Simulation summary

| Compound | Symmetry | Case | Functional | Remark | Theoretical electronic band gap [eV] | observed |
|---|---|---|---|---|---|---|
| Li4OI2 | No. 139 | - | r²SCAN+rVV10 | - | 4.8 | - |
| antimony(III) selenide | - | two-dimensional (2D) nanosheet | PBE0@PBE | - | 1.5 | - |
| Ti6V3WSi6 | P312 | - | PBE | - | 0.0 | - |
| BaNa2S2 | P-3m1 | (11-20) surface, 11.4 Å film | HSE06@PBE | - | 3.3 | - |
| InGaNAs | P3m1 | (11-20) surface, 5.6 Å film | PBE | - | 0.2 | - |
| rock-salt hafnium mononitride (001) surface | No. 225 | thickness t = 11.3 Å | WC+SOC | - | 0.0 | bulk HfN (Fm-3m): band gap 0 eV (a metal, no gap) |
| PtGeSe | Pca21 | - | PBEsol | - | 0.4 | - |
| monoclinic KO3Cl (010) surface | - | thickness t = 8.4 Å | r2SCAN | - | 5.7 | bulk KO3Cl (P21/m): band gap 8.0 eV (reflection and photoemission yield spectra) |
| zinc-blende cadmium(II) selenide (110) surface | - | thickness t = 13.2 Å | PBE | - | 1.1 | bulk CdSe (zincblende, F-43m): band gap 1.7 eV (300 K) |
| wurtzite InN | P63mc | (10-10) surface, 12.3 Å film | PBEsol | - | 0.2 | bulk InN (P63mc): band gap 0.7 eV (300 K, direct) |
| GePb2 | No. 119 | - | PW91 | - | 0.0 | - |
| CaZrO3 | I4/mcm | - | HSE03 | - | 5.1 | - |
| ilmenite TiFeO3 | No. 148 | - | HSEsol | - | 1.7 | - |
| RbO3Br | R3m | - | PBE0@PBE | doubtful: the step to a band edge, which was taken from another method's bands, may not hold here | 6.3 | - |
| HfZr2GeSi2N8 | No. 6 | - | PBE0@PBE | - | 4.1 | - |
| GeSiO4 (100) surface | No. 31 | thickness t = 8.4 Å | HSE06@PBE | - | 2.9 | - |